First-principles data

crystal  symmetry  system  experiment  method  result
ZnSiN2  P-6m2  -  -  DFT-LDA  lowest Γ-point phonon frequency excluding acoustic modes (imaginary reported as negative) -385.8 cm-1
rutile SnO2  P42/mnm  +2% biaxial strain in the (001) plane  -  GGA-PBE  lowest Γ-point phonon frequency excluding acoustic modes (imaginary reported as negative) 101.0 cm-1
cubic perovskite BaZrO3  -  at 4 GPa  -  MACE-MPA-0 (machine-learned potential)  lowest Γ-point phonon frequency excluding acoustic modes (imaginary reported as negative) 106.3 cm-1
fluorite-type BaF2  -  -  -  revTPSS  lowest Γ-point phonon frequency excluding acoustic modes (imaginary reported as negative) 183.8 cm-1
TiSi  Cmmm  +1.6% uniaxial strain along [001], other dimensions held  -  PET-MAD-S 1.6 (machine-learned potential)  lowest Γ-point phonon frequency excluding acoustic modes (imaginary reported as negative) 147.2 cm-1
ScInN2  R-3m  +2% biaxial strain in the (10-10) plane  -  GGA-PBEsol  lowest Γ-point phonon frequency excluding acoustic modes (imaginary reported as negative) 110.2 cm-1
Ba2TiPbO6  Amm2  -  -  MACE-MPA-0 (machine-learned potential)  lowest Γ-point phonon frequency excluding acoustic modes (imaginary reported as negative) 67.66 cm-1
HfZrSi4N6  P3m1  -  -  PET-OMat-S (machine-learned potential)  lowest Γ-point phonon frequency excluding acoustic modes (imaginary reported as negative) -157.1 cm-1
La2O3  P-3m1  -1.2% biaxial strain in the (10-10) plane  -  DFT-LDA  lowest Γ-point phonon frequency excluding acoustic modes (imaginary reported as negative) 110.0 cm-1
W2CSi  R-3m  -  -  PET-OMat-S (machine-learned potential)  lowest Γ-point phonon frequency excluding acoustic modes (imaginary reported as negative) 89.45 cm-1
rorisite (CaFCl)  -  -  refractive index = 1.635 (at 589 nm, along c)  GGA-PBEsol  lowest Γ-point phonon frequency excluding acoustic modes (imaginary reported as negative) 140.6 cm-1; one-third of the trace of the high-frequency dielectric tensor 3.150; direction-averaged n(0) 1.775; double refraction (ne − no) -0.032
CaMg2Bi2  P-3m1  +1.5% uniaxial strain along [0001]  -  PET-MAD-S 1.6 (machine-learned potential)  lowest Γ-point phonon frequency excluding acoustic modes (imaginary reported as negative) 57.14 cm-1